First-principles data

- Sc4C3 (I-43d), Ru substituting for Sc, 1 in 16: HSE06 calculated widest gap near the Fermi level 0.859 eV, calculated gap between filled and empty levels 0.000 eV
- C3NH5Br, 2D form: GAM calculated widest gap near the Fermi level 3.558 eV, calculated gap between filled and empty levels 3.558 eV
- In2Al2P3As (No. 156), neutral Al vacancy (next to 1 As and 3 P), 32-atom simulation cell: HSE06 (remark: doubtful: the moment doesn't fit the electron count, so bands are partly filled on this k-mesh) calculated widest gap near the Fermi level 0.709 eV, calculated gap between filled and empty levels 0.000 eV, net spin moment of the cell 2 μB, largest spin moment on one atom 0.268 μB
- RaAlO6I (No. 149), neutral Al self-interstitial, 27-atom simulation cell: HSE06 (remark: doubtful: the cell's symmetry or starting geometry may have kept it from a lower structure) calculated widest gap near the Fermi level 1.748 eV, calculated gap between filled and empty levels 0.000 eV
- Al7P4As3 (No. 8), neutral Al vacancy (site 1 of 7), 42-atom simulation cell: HSE12s calculated widest gap near the Fermi level 0.818 eV, calculated gap between filled and empty levels 0.709 eV, net spin moment of the cell 3 μB, largest spin moment on one atom 0.303 μB
- rhombohedral As2Te3, Y substitutional on Te (3-fold site), 1-in-21 replacement: r2SCAN+rVV10 calculated widest gap near the Fermi level 0.460 eV, calculated gap between filled and empty levels 0.000 eV; vs experimental value: undoped As2Te3 (monoclinic, C2/m): band gap 1.0 eV (0 K)
- MgTe (No. 216): RS-DDH calculated widest gap near the Fermi level 3.648 eV, calculated gap between filled and empty levels 3.648 eV; vs experimental value: band gap 3.4 eV (zincblende, direct, low temperature)
- WMo3S2Te6 (Pmm2), neutral S-on-Te antisite (site 2 of 3), 24-atom cell: HSE06 calculated widest gap near the Fermi level 0.758 eV, calculated gap between filled and empty levels 0.758 eV
- Y2InAlN4 (No. 6), neutral Y vacancy (site 1 of 2), 32-atom simulation cell: GW (G0W0 from HSE06) (remark: doubtful) calculated widest gap near the Fermi level 1.380 eV, calculated gap between filled and empty levels 1.380 eV
- SnSiO4 (Cmmm): GW (G0W0 from r2SCAN) calculated widest gap near the Fermi level 4.661 eV, calculated gap between filled and empty levels 4.661 eV
- MgAg2GaF7 (No. 74): r2SCAN calculated widest gap near the Fermi level 2.214 eV, calculated gap between filled and empty levels 2.214 eV
- CdGa2O4 (Ama2), N substituting for O (site 1 of 3), 1 in 24: evGW0@r2SCAN calculated widest gap near the Fermi level 2.150 eV, calculated gap between filled and empty levels 2.150 eV; vs experimental value: undoped CdGa2O4 (Fd-3m): band gap 3.5 eV (powder, diffuse reflectance)
- ZnV2O6 (C2): DD-r2SCANH (remark: doubtful: this method may have relaxed the cell to another structure than the given one) calculated widest gap near the Fermi level 4.948 eV, calculated gap between filled and empty levels 4.948 eV; vs experimental value: ZnV2O6 (C2/m): band gap 2.09 eV (powder, diffuse reflectance)
- Hf4ZrS5Se5 (No. 156): HSE06+D3(BJ) calculated widest gap near the Fermi level 0.782 eV, calculated gap between filled and empty levels 0.782 eV
- Sn2BiTaO6 (R3), Ga substituting for Sn (site 2 of 2), 1 in 8: LDA (remark: doubtful: the moment doesn't fit the electron count, so bands are partly filled on this k-mesh) calculated widest gap near the Fermi level 0.781 eV, calculated gap between filled and empty levels 0.000 eV
- hafnon (HfSiO4), Na substitutional on Hf, 1-in-6 replacement: HSE06 calculated widest gap near the Fermi level 4.431 eV, calculated gap between filled and empty levels 0.000 eV, net spin moment of the cell 3 μB, largest spin moment on one atom 0.439 μB; vs experimental value: undoped HfSiO4 (amorphous): band gap 6.0 eV
- SeS (P212121), P substituting for S (site 2 of 2), 1 in 16: HSE06+D3(BJ) (remark: doubtful) calculated widest gap near the Fermi level 0.920 eV
- Ga3AlP2As2 (No. 6), neutral Al on the Ga site (site 2 of 3), 32-atom simulation cell: HISS calculated widest gap near the Fermi level 2.381 eV, calculated gap between filled and empty levels 2.381 eV
- orthorhombic CaTiO3, vanadium substitutional on Ti, 1-in-8 replacement: r2SCAN+D3(BJ) calculated widest gap near the Fermi level 1.652 eV, calculated gap between filled and empty levels 0.517 eV; vs experimental value: undoped CaTiO3 (orthorhombic perovskite, Pnma): band gap 3.46 eV
- pyrochlore In2Si2O7: DD-PBE0 calculated widest gap near the Fermi level 4.281 eV, calculated gap between filled and empty levels 4.281 eV
- ScAlO3 perovskite (No. 62), C substitutional on O (site 1 of 2), 4.17% C substitution: DD-RSH-CAM calculated widest gap near the Fermi level 3.511 eV, calculated gap between filled and empty levels 3.511 eV, net spin moment of the cell 2 μB, largest spin moment on one atom 1.083 μB
- LaMnF5 (No. 15): HSE06 (remark: not the ground state) calculated widest gap near the Fermi level 4.995 eV, calculated gap between filled and empty levels 4.995 eV, largest spin moment on one atom 4.423 μB
- Ge2As2Te5 (No. 164), Cl substitutional on Te (next to 3 As), 5% Cl substitution: HSE06 (remark: doubtful: the k-mesh, or the interpolation on it, may be too coarse) calculated widest gap near the Fermi level 0.535 eV
- pyrite-type SiN2, Sb substitutional on Si, 1-in-8 replacement: TASK calculated widest gap near the Fermi level 3.203 eV, calculated gap between filled and empty levels 0.342 eV